First-principles data

| formula | symmetry | system | experimental value | functional | result |
|---|---|---|---|---|---|
| GaNbPt6 | P4/mmm, no. 123 | - | - | DFT-PBEsol | mean atomic volume 15.1 Å³ per atom |
| MgHg5Te6 | P3m1 | +1% uniaxial strain along [11-20] | - | LAK | calculated E_g 0.00 eV |
| Al3PtTaTi | P-6m2, no. 187 | - | - | DFT-r2SCAN | calculated E_g 0.00 eV |
| Cu3Se2 | R32, no. 155 | at 12 gigapascals | - | DFT-HSE06 | DOS near E_F (about ±0.2 eV) 0.440 states/eV per atom |
| InF | Fm-3m | - | - | SCAN | calculated E_g 1.14 eV |
| montroydite (mercuric oxide) | Pnma, no. 62 | - | volume 16.07 Å³/atom (diffraction) | PET-OMat-S+D3(BJ) (machine-learned potential) | mean atomic volume 16.9 Å³ per atom |
| Cr3Cu2S8V | R-3m, no. 166 | - | - | r²SCAN+rVV10 | mean atomic volume 16.9 Å³ per atom |
| LiYBr4 | P2/m | +1% uniaxial strain along [010] | - | HSE06+D3 | calculated E_g 4.35 eV |